Computed values

With MS-PBEl, we obtain for the (101) surface of Ti3IrRh2 [P4/mmm] (8.4 Å film) a work function of 3.50 eV.
With PBEsol, we obtain for Ag2HfW2Zr [#74] (remark: doubtful: the reference from which the result counts may be unsound) an energy of mixing from HfWAg and ZrWAg in the P4/nmm structure of -0.632 meV/atom.
With SCAN+rVV10, we obtain for a neutral Va(Ba) center (site 2 of 2) in Ba2BiNbO6 [#146] (supercell size: 30 atoms, reference: pure elements) (remark: doubtful: it includes the strain energy of another functional's geometry) a formation energy of 7.25 eV.
Calculations on Mg3Rh4V(10-10) surface [#166] (t_film = 6.2 Å) with PBEsol yield a work function of 4.11 eV.
Calculations on As2AuLaZn [#156] with PBEsol yield a density of states within about 0.4 eV of the Fermi level of 0.115 states/eV per atom.
With SevenNet-0 (machine-learned potential), we obtain for Cd2CsORbSe2 [#2] a shear modulus (Hill average) of 9.20 GPa, a Young's modulus (Hill average) of 23.93 GPa, a highest zone-centre vibration of the computed cell of 473.4 cm⁻¹, an energy of mixing from Cs2Cd2OSe2 and Rb2Cd2OSe2 in the C2/m structure of 1.379 meV/atom, a Poisson's ratio (Hill average) of 0.300 and a longitudinal speed of sound in a polycrystal of 2.582 km/s.
With LDA, we obtain for Ag3Pt(010) surface [#12] (t_film = 5.7 Å) a work function of 4.74 eV.
With r2SCAN, we obtain for a Mn(Co) center in AuCoO2 [#194] (1-in-8 replacement) a lattice constant a of 2.895 Å, a lattice constant c of 12.22 Å, a mean distance from the doped site to its 6 nearest neighbours of 1.975 Å and a change in volume per atom of 1.279 %.
Calculations on a neutral As(i) center in Al3As2Ga3Sb4 [#25] (simulation box of 24 atoms) with r2SCAN yield a calculated gap between filled and empty levels of 0.000 eV.
Calculations on Ga3NPSb(100) surface [#44] (t_film = 7.3 Å) with r2SCAN+D3(BJ)-ATM yield a density of states within about 0.2 eV of the Fermi level of 0.125 states/eV per atom.
Calculations on CaHgI2 [#166] with HSE06 yield a formation energy of -1.39 eV/atom.
In the lab, CaFeOSe (Pnma) shows an optical gap of 1.83 eV (taking the gap as indirect, at room temperature, by optical absorption, on a single crystal). Calculations on a neutral Va(Fe) center in CaFeOSe [#62] (simulation box of 32 atoms) with HSE06 (remark: doubtful) yield a calculated widest gap near the Fermi level of 1.922 eV.